rock-salt CaTe (Fm-3m), (110) surface, 11.1 Å film / PBE+D3(BJ) / E_vac − E_CBM: 3.0 eV [experiment: CaTe (Fm-3m): electron affinity = 3.53 eV (temperature dependence of conductivity and thermionic emission)]
α-OSn, 2D sheet, 3 layers / LDA / E_vac − E_CBM: 4.3 eV [experiment: OSn (P4/nmm): electron affinity = 3.8 eV (printed film about 4 nm thick, UPS)]
MoS3Se3W2 (Cm, no. 8), 2D sheet, 1 layer / PBE+D3(BJ) (remark: doubtful) / E_vac − E_CBM: 3.8 eV
AlAs3Ga2 (P3m1, no. 156), (11-20) face, 10.2 Å film / PBE+D4 / E_vac − E_CBM: 4.1 eV